Computed values

compound  space group  system  expt.  theory  result
Ge3Si  C2/m  +0.8% equibiaxial strain in (100)  -  DFT-PBEsol  longest distance from Ge to its first shell of neighbours 2.479 Å; strain normal to the (100) plane -0.324 %
antimony selenoiodide (SbSeI)  Pnma  uniaxial strain ε = +0.5% along [100]  -  PBE+D3(BJ)  energy relative to the unstrained cell 0.056 meV/atom; uniaxial stress, positive in tension 0.140 GPa
InAlP2  Cm  -  -  PET-MAD-S 1.6 (machine-learned potential)  volume 23.0 Å³/atom
FeScO3  R32  -  FeScO3 (R3c): ordered moment 3.71 μB (for Fe, roughly, at 5 K)  AM05  largest spin moment on one atom 3.709 μB
In2Ni3Pd3  R3m  under an applied pressure of 3 GPa  -  DFT-PBEsol  calculated band gap 0.00 eV
phosphorus pentafluoride (PF5)  P63/mmc  +2.25% [1-100]/[0001] shear strain  -  GLLB-SC  calculated smallest direct gap 12.77 eV
thortveitite-type magnesium pyroarsenate  -  -  -  DFT-PBE  shortest distance from Mg to its first shell of neighbours 2.071 Å; longest distance from Mg to its first shell of neighbours 2.225 Å
ZnSnS2  P4mm  -  -  DFT (LDA)  density of states within about 0.2 eV of the Fermi level 0.196 states/eV per atom; mean Fermi velocity 4.326 10⁵ m/s
Al4As4BiGa  R3m  -  -  DFT-PBEsol  volume 24.4 Å³/atom
lithium aluminate (LiAlO2)  R3m  -  LiAlO2 (γ, P41212): formation enthalpy -1188.7 kJ/mol (298.15 K, solution calorimetry)  DFT-r2SCAN  energy of formation -2.82 eV/atom
NiSiW  Amm2  under an applied pressure of 3 GPa  -  PET-OMAD-S (machine-learned potential)  volume 12.0 Å³/atom
Nb5Ta3  Pmmm  -  -  MACE-MPA-0 (machine-learned potential)  bulk modulus 176 GPa